Calculated properties

InF3 (R-3c), on the r2SCAN structure by DD-r2SCANH with spin-orbit coupling -> computed direct band gap 9.85 eV; vs experiment: band gap = 8.2 eV
YFe3 (R-3m) by revTPSS -> a-axis lattice constant 5.024 Å, lattice parameter c 23.950 Å; vs experiment: a = 5.133, c = 24.6 Å (PuNi3 type)
LiCa3OsO6 (R-3c) by rev-vdW-DF2 -> computed direct band gap 0.73 eV
hexagonal lanthanum(III) bromide (P63/m) by B3LYP -> V/N 34 Å³ per atom; vs experiment: volume = 30.98 Å³/atom (diffraction)
C15 CsBi2 by r2SCAN -> V/N 39 Å³ per atom
calcite-type ferric borate by HSE06 -> computed energy band gap 3.7 eV
Cr3Si-type V3Ge by vdW-DF2 -> net magnetic moment μ 0.0 μB/atom
half-Heusler MnNiSb (F-43m) by revTPSS -> Mn spin magnetic moment ms 3.62 μB, Ni spin magnetic moment ms 0.27 μB; vs experiment: ordered moment = 3.85 μB (for Mn, XMCD sum rules), ordered moment = 0.19 μB (for Ni, at 15 K, by polarised neutron scattering)
tausonite (strontium titanium oxide) by r2SCAN (remark: of the electrons alone, at long wavelengths) -> refr. index 2.37, birefringence 0.000; vs experiment: refractive index = 2.2907 (at 1400 nm); SrTiO3 (phase not stated): size of the birefringence = 0.0024 (single crystal, fully 18O-substituted, approximate low-temperature maximum, under 1.40 kV/cm along [110], rotating analyzer)
Cr (chromium metal) (Im-3m) by HSE06 -> V/N 14 Å³ per atom; vs experiment: volume = 11.99 Å³/atom (diffraction)
cuprostibite (dicopper antimonide) by RPBE -> a-axis lattice constant 4.088 Å, lattice parameter c 6.182 Å; vs experiment: a = 3.99, c = 6.09 Å (Cu2Sb type)
Y3Ga5O12 (YGG) (Ia-3d) by revPBE (remark: of the electrons alone, at long wavelengths) -> refr. index 2.04, birefringence 0.000; vs experiment: refractive index = 1.919 (at 589 nm)
rock-salt strontium sulphide by r2SCAN+rVV10 -> static dielectric constant ε0 10; vs experiment: static permittivity = 9.4
BaZnOS (Cmcm) by BEEF-vdW -> V/N 20 Å³ per atom; vs experiment: volume = 19.47 Å³/atom (240 K, diffraction)
RbTi2(PO4)3 (R-3c) by HSE06+D3 -> compression modulus 134 GPa; vs experiment: bulk modulus = 104 GPa (R-3c, single crystal, high-pressure single-crystal XRD)
t-tellurium, geometry: r2SCAN-rVV10 by r2SCAN0 -> computed direct band gap 1.32 eV; vs experiment: band gap = 0.32 eV
CoP (cobalt monophosphide) (Pnma) by rev-vdW-DF2 -> a-axis lattice constant 5.057 Å, b-axis length 3.263 Å, lattice parameter c 5.523 Å; vs experiment: a = 5.6 Å (oP8, on the paper's own axes)
CeB4 (cerium tetraboride) (P4/mbm) by SCAN (remark: in its own antiferromagnetic order) -> net magnetic moment μ 0.0 μB/atom
CdI2-type titanium(II) chloride by vdW-DF3-opt2 -> a-axis lattice constant 3.248 Å, lattice parameter c 6.233 Å; vs experiment: a = 3.561, c = 5.875 Å
berthierite (FeSb2S4) by vdW-DF-cx -> a-axis lattice constant 11.076 Å, b-axis length 3.609 Å, lattice parameter c 13.422 Å; vs experiment: a = 11.401, b = 3.758, c = 14.148 Å (diffraction, on the paper's own axes)
cubic thallium sesquioxide by PBE+D3 -> V/N 15 Å³ per atom; vs experiment: volume = 14.61 Å³/atom (diffraction)
ThMn12-type titanium dodecaberyllide by optB88-vdW -> V/N 8 Å³ per atom
tetragonal pentamolybdenum trisilicide by HSE06 -> heat of formation -0.4 eV atom⁻¹; vs experiment: formation enthalpy = -74.1 kcal/mol, or -0.402 eV/atom (298 K)
211 MAX phase Ta2AlC by r2SCAN+rVV10 -> V/N 14 Å³ per atom